formula  symmetry  case  functional  result  lab value
K2W2O7  P21/c  -  r2SCANh  magnetic moment 0.00 μB/atom  -
PbSnTe2  R-3m  -  r2SCAN  magnetic moment 0.00 μB/atom  -
LaNbO4  I41/a  -  HSE06  computed least direct gap 5.93 eV; computed band gap with spin-orbit coupling 5.88 eV; density 5.80 g/cm³; energy above competing phases -84 meV/atom  LaNbO4 (C2/c): optical gap 4.35 eV (from a fit that allows for excitons, at an unstated temperature, by diffuse reflectance, on a powder); LaNbO4 (monoclinic fergusonite, C2/c): band gap 4.35 eV (powder, UV-vis diffuse reflectance); LaNbO4 (monoclinic, C2/c): density 5.906 g/cm³ (powder, X-ray density, XRD unit cell)
3R-MoS2  R3m  (0001) surface  r2SCAN+rVV10  surface energy 0.19 J/m2  -
AgZnGaS3  Cm  (20-1) surface  r2SCAN+rVV10  surface energy 0.65 J/m2  -
NaBa2O  Cmme  -  r2SCAN  volume 45.4 Å³/atom  -
AuAsS  Pca2_1  -  HSE06  computed least direct gap 1.24 eV  -
Ca2SnO4  Pbam  -  r2SCAN  shear modulus 71 GPa; Young's modulus 181 GPa  -